Simulation summary

Task: estimate the PBEsol result for luzonite-type InGa3P4.
Answer: volume 21.3 Å³/atom

Q: What does WC give for Sr2AsBr (space group R-3m)?
A: The CBM effective mass is 0.21 mₑ.

Q: What does PBEsol give for Zn2SeTe (space group P-4m2)?
A: The lattice parameter a is 4.147 Å, the lattice parameter c is 5.840 Å, the mass density is 5.576 g/cm3, the nearest-neighbor distance averaged over all atoms is 2.507 Å, the shortest bond length from Zn to its first coordination sphere is 2.476 Å and the largest Zn–ligand distance in the first coordination shell is 2.599 Å.

As measured, Ca (Fm-3m) has a C44 of 16 GPa, a Poisson's ratio of 0.31 (polycrystal, 295 K), a longitudinal speed of sound of 4.39 km/s and a transverse speed of sound of 2210 m/s, or 2.21 km/s (fcc (A1), 348 K).
Q: What does r2SCAN give for fcc Ca (space group Fm-3m, No. 225)?
A: The elastic modulus C44 is 16.73 GPa, the isotropically averaged Drude plasma energy is 4.612 eV, the direction-averaged resistivity scaling figure of merit (ρ0λ) is 12.80 10⁻¹⁶ Ω m², the Poisson's ratio from the Hill-averaged bulk and shear moduli is 0.286, the vL (polycrystal) is 4.404 km/s and the polycrystalline transverse sound velocity is 2.409 km/s.

Task: estimate the SevenNet-0 (machine-learned potential) result for AgCuAl2 (space group P3m1, No. 156).
Answer: volume 15.4 Å³/atom

Q: What does LDA give for BaPbW2O8 (space group I-4, No. 82)?
A: The vL (polycrystal) is 3.790 km/s, the polycrystalline transverse sound velocity is 1.802 km/s and the elastic Debye temperature θD is 245.3 K.

Q: What does r2SCAN give for C15 ZrZn2 (space group Fd-3m, No. 227) (remark: doubtful)?
A: The intrinsic resistivity at 300 K is 89.1 μΩ cm.

As measured, unstrained OsS2 (Pa-3) has an optical gap of 2.0 eV (298 K).
Task: estimate the optB88-vdW result for OsS2 (space group Pnnm) (on the lattice of FeS2).
Answer: calculated energy gap 0.24 eV